First-principles data

Formula & Symmetry & System & Theory & Remark & Result & experimental value \\
\hline
NaMoSbO6 & #173 & - & r2SCAN+U & - & E_form -1.77 eV per atom & - \\
HfO2: polar orthorhombic HfO2 with 1 O, 1 Y and 2 H added, and 1 Hf removed, in charge state +1, structure 3b2c73 & - & - & r²SCAN & - & net change in energy since the start -0.46 eV & - \\
KPrTe2 & #166 & - & HSE & 4f levels left out & calculated energy gap 1.86 eV & - \\
Ru2P & Pnma & (210) surface & PET-MAD & - & transition-state energy for H2O dissociation (MLIP energies and geometries) 0.03 eV; machine learning force field (MLFF) energy of nondissociative H2O adsorption at MLFF-relaxed geometries -0.68 eV; machine-learned force field (MLFF) energy of side-by-side H2O dissociation products at MLFF-optimized geometries -0.18 eV & - \\
VO(PO4) (oxovanadium(V) phosphate) & #85 & - & HSE & - & calculated energy gap 3.10 eV & - \\
lithium-doped ZnO with a dopant concentration of 10^15.1 cm⁻³, annealed at 1100 °C after growth at 1100 °C, an anion share of 0.77 and a hydrogen partial pressure of 10^0 bar & - & - & r2SCAN & hydrogen from H2 or its compound with the anion, whichever gives it the lower chemical potential & Fermi level at 300 K 0.289 eV; acceptor level EA 0.234 eV; log₁₀ solid solubility (cm⁻³) 20.83; supersaturation of the dopant -1.90 eV & - \\
SrAuI & R-3m & - & rev-vdW-DF2 & - & total magnetic moment per atom 0.00 μ_B/atom & - \\
Zn4B6O12S & #217 & - & r2SCAN+rVV10 & - & hole self-trapping energy 0.57 eV; energy of the self-trapped hole level above the valence band maximum 1.61 eV & - \\
Al/ZnSe stack on (110) germanium (ZnSe thickness: 2 atomic layers) & - & - & PBE & - & Schottky barrier height for electrons 0.908 eV; midgap state density (log10) 13.69 per eV and cm²; work of separation 0.911 J m⁻² & - \\
half-Heusler ZrPdPb & #216 & (1 0 0) slab, differently terminated & r2SCAN+rVV10 & may be polar & γ_surf 1.81 J m⁻² & - \\
4H-ZnS & P63mc & - & r2SCAN+rVV10 & - & total magnetic moment per atom 0.00 μ_B/atom & - \\
TiIrSn & #216 & - & r²SCAN & - & crystal density 10.14 g cm⁻³; E_hull (compound itself excluded from the hull) 59 meV/atom; cohesion energy 5.69 eV per atom; Fermi-level density of states 0.86 per eV per atom & - \\
Zr2TlPbP & #156 & - & r2SCAN+rVV10 & - & crystal density 8.87 g cm⁻³; E_hull (compound itself excluded from the hull) 172 meV/atom; cohesion energy 4.83 eV per atom; Fermi-level density of states 0.60 per eV per atom & - \\
BaMg2Sb2 & #62 & - & HSE & - & calculated minimum vertical gap between the valence and conduction bands 1.28 eV & - \\
CsBaBr3 & #161 & - & r2SCAN+rVV10 & - & E_form -2.28 eV per atom & - \\
Li11Ta3O12F2 & #12 & - & G0W0 with spin-orbit coupling & - & calculated energy gap 5.24 eV & - \\
ZrRh2Te & #129 & (0 0 1) slab & PET-MAD, on a structure that it relaxed and DFT didn't & - & O adsorption energy from a machine-learned potential (structure relaxed with the same potential) 0.38 eV; OH adsorption energy from relaxation with a machine-learned potential 0.70 eV; ΔE_ads(O) − ΔE_ads(OH) (MLIP energies, MLIP-relaxed geometry) -0.32 eV & - \\
CaCu2S2 & #84 & - & r²SCAN & - & crystal density 3.91 g cm⁻³; E_hull (compound itself excluded from the hull) 55 meV/atom; cohesion energy 4.22 eV per atom & - \\
LaOsGe2 & P21/m & (100) surface & r²SCAN & on (100), nearest to La and Os & energy of dissociatively adsorbed CH4 with adjacent fragments, using the r²SCAN functional 0.39 eV & - \\
YPt2 & #194 & - & r²SCAN & - & E_form -1.12 eV per atom & - \\
w-boron monoarsenide & - & - & mBJ & - & calculated Eg^dir − Eg (mBJ) 1.04 eV & - \\
Ba2ZnPN & #11 & - & r²SCAN & - & total magnetic moment per atom 0.00 μ_B/atom & - \\
AsF5 (arsenic(V) fluoride) & #194 & - & optB86b-vdW & - & volume per atom 14.9 Å^3/atom & volume = 15.42 Å³/atom (diffraction) \\
NbS3 (niobium trisulphide) & #11 & - & optB86b-vdW & - & volume per atom 18.1 Å^3/atom & - \\
CeZr3 & #221 & - & GGA-PBE & - & total magnetic moment per atom 0.00 μ_B/atom & - \\
TlCuBeSe2 & #67 & - & r2SCAN+rVV10 & - & volume per atom 20.2 Å^3/atom & - \\
WCoP & #62 & compare: mixture & LDA against the same mixture & - & E(compound) − E(competing-phase mixture) in DFT-LDA -60 meV/atom & - \\
ThO(TeO3) & #14 & (1 0 0) slab & r2SCAN+rVV10 & - & semilocal ionization energy 5.90 eV; electron affinity (semilocal DFT) 1.61 eV & - \\
H in vacancy-containing Pd (c_vac = 200 ppm) subjected to +0.6 GPa at 25 °C & - & - & PBE with harmonic transition-state theory and trapping & positive pressure is hydrostatic tension & decimal logarithm of the permeability coefficient Φ in mol s⁻¹ m⁻¹ Pa^(−½) -7.905 & - \\
SiMeCl2(NMe2), 400 °C & - & - & B3LYP-D3(BJ) & - & transition state energy ETS on the oxide surface 0.27 eV; reaction energy on the oxide surface -0.64 eV & - \\
Tb3Ni4Cd2 & #71 & - & r²SCAN & 4f levels left out & calculated energy gap 0.00 eV & - \\
Mg2Ti2C & P-3m1 & - & r²SCAN & - & E_form -0.45 eV per atom & - \\